Calculated properties

| formula | space group | system | theory | remark | result | measured |
|---|---|---|---|---|---|---|
| orthorhombic tridymite (SiO2) | C2221, No. 20 | +2.4% biaxial strain parallel to (001) | DFT (PBE) | - | lattice constant a 5.169 Å; lattice constant b 9.137 Å; lattice constant c 8.402 Å; density 2.011 g/cm³; mean distance to the nearest neighbour 1.621 Å; shortest distance from Si to its first shell of neighbours 1.616 Å | SiO2 (C2221): a = 5.034, b = 8.755, c = 8.212 Å (diffraction, on the paper's own axes); unstrained SiO2 (α-tridymite, C2221): density 2.26 g/cm³ (natural mineral) |
| Hg2ClI | I4mm | - | DFT (LDA) | doubtful: it includes the strain energy of another functional's geometry | formation energy -0.6 eV per atom | - |
| YInSc5N7 | Cm, No. 8 | - | DFT (PBEsol) | - | shortest distance from Y to its first shell of neighbours 2.335 Å; longest distance from Y to its first shell of neighbours 2.359 Å | - |
| Mg2Cd4Se3Te3 | P3m1, No. 156 | in the Mg2Zn4Se3Te3 lattice | DFT (PBEsol) | - | theoretical smallest direct gap 0.466 eV | - |
| AgVS2 | C2/m, No. 12 | - | DFT (PBE) | - | density of states within about 0.4 eV of the Fermi level 0.453 states/eV per atom | - |
| ordered ZnS0.5Se0.5 | P-4m2, No. 115 | - | DFT (PBEsol) | - | energy relative to the P3m1 structure -3.23 meV/atom | - |
| ordered In0.5Ga0.5N | R3m, No. 160 | -3.6% biaxial strain parallel to (0001) | GFN1-xTB (tight binding) | - | energy relative to the unstrained cell 20.42 meV/atom; mean in-plane stress, positive in tension -6.433 GPa | - |
| ordered AlP0.5As0.5 | P3m1, No. 156 | uniaxially strained by +2% along [0001] | DFT (LDA) | - | lattice constant a 3.895 Å; lattice constant c 19.54 Å; density 3.102 g/cm³; mean distance to the nearest neighbour 2.395 Å; shortest distance from P to its first shell of neighbours 2.378 Å; longest distance from P to its first shell of neighbours 2.383 Å | - |
| ordered MoSe1.5Te0.5 | P3m1, No. 156 | -2% biaxial strain parallel to (0001) | PBE+D3(BJ) | - | strain normal to the (0001) plane 0.868 % | - |
| RuPt2 | Immm, No. 71 | - | LDA (VWN) | - | theoretical band gap 0.0 eV | - |
| Zr2SiPb | Pmn21, No. 31 | - | PBE+rVV10L | - | volume 21 Å³ per atom | - |
| GaInAsSb | Pmm2, No. 25 | uniaxially strained by +2% along [010] | DFT (PBE) | - | lowest optical phonon at the zone centre (negative if imaginary) 50.28 cm⁻¹ | - |
| CuInPCl | I212121, No. 24 | - | DFT (PBEsol) | - | longest distance from P to its first shell of neighbours 2.469 Å | - |
| CaF2-type NiSi2 | - | uniaxially strained by -2.25% along [110] | DFT (PBEsol) | - | lowest optical phonon at the zone centre (negative if imaginary) 310.5 cm⁻¹ | - |
| BeSiAs2 | R3m, No. 160 | - | PBEsol+D3(BJ) | doubtful: it includes the strain energy of another functional's geometry | formation energy -0.1 eV per atom | - |
| AlGaO3 | R3c, No. 161 | uniaxially strained by +0.5% along [0001] | DFT (LDA) | - | volume 9 Å³ per atom | - |